How well do first-principles methods describe C4H5O4NS (P-1)?

Volume: calculated: HSE06+D3 10.06 Å³/atom; HSE06+D3(BJ) 10.19 Å³/atom; DFT (LDA) 9.15 Å³/atom; MACE-MPA-0+D3(BJ) (machine-learned potential) 10.72 Å³/atom; PET-MAD-S 1.6+D3(BJ) (machine-learned potential) 9.912 Å³/atom; r2SCAN+D3(BJ) 9.832 Å³/atom; r2SCAN+rVV10 9.677 Å³/atom; rVV10 9.922 Å³/atom; PET-OMat-S+D3(BJ) (machine-learned potential) 10.3 Å³/atom | lab: 10.29 Å³/atom (150 K, diffraction)